In experiments on Lu3InN (Pm-3m), the volume is 20.39 Å³/atom (diffraction). r²SCAN gives antiperovskite Lu3InN an average volume per atom of 20.2 Å³/atom. r²SCAN predicts that In2RuNbO8 (P2/c) has an average volume per atom of 11.9 Å³/atom. r²SCAN gives tetragonal Nb2MoZn6 (I4/mmm, No. 139) an average volume per atom of 14.8 Å³/atom. r²SCAN gives BaRh2SiS6 (P-1) an average volume per atom of 23.0 Å³/atom. r²SCAN gives trigonal MgHf3Mo (P3, No. 143) an average volume per atom of 20.9 Å³/atom. r2SCAN+rVV10 predicts that orthorhombic Mn2CrSbS6 (I212121, No. 24) has an average volume per atom of 20.1 Å³/atom. r²SCAN predicts that Ca3ZnO (Pm-3m) has an average volume per atom of 22.2 Å³/atom. r²SCAN predicts that orthorhombic CrAuAl2 (Pmn21, No. 31) (ISPIN = 1) has an average volume per atom of 14.4 Å³/atom.